Crystal; Space group; System; Theory; Mn²⁺ emission energy [eV]
ZnBaBr4; P2_12_12_1; -; a hybrid's calculation of manganese's light (HSE06 ΔSCF on r2SCAN+U's structure, scaled to measurement); 2.26
defect chalcopyrite cadmium aluminum selenide; I-4; ion: Mn2+; a hybrid's calculation of manganese's light (HSE06 ΔSCF on r2SCAN+U's structure, scaled to measurement); 2.15
magnesium thioaluminate (MgAl2S4); C222_1; ion: Mn2+; a hybrid's calculation of manganese's light (HSE06 ΔSCF on r2SCAN+U's structure, scaled to measurement); 2.15
InMgCl3; Pnma; -; a hybrid's calculation of manganese's light (HSE06 ΔSCF on r2SCAN+U's structure, scaled to measurement); 1.76
CaTi(BO3)2; R-3; -; a hybrid's calculation of manganese's light (HSE06 ΔSCF on r2SCAN+U's structure, scaled to measurement); 2.30
olivine-type lithium magnesium phosphate; -; -; a hybrid's calculation of manganese's light (HSE06 ΔSCF on r2SCAN+U's structure, scaled to measurement); 1.93
α-ZnP2O6; C2/c; -; a hybrid's calculation of manganese's light (HSE06 ΔSCF on r2SCAN+U's structure, scaled to measurement); 1.99
SnZnPb3Ge4O14; C2; -; a hybrid's calculation of manganese's light (HSE06 ΔSCF on r2SCAN+U's structure, scaled to measurement); 1.85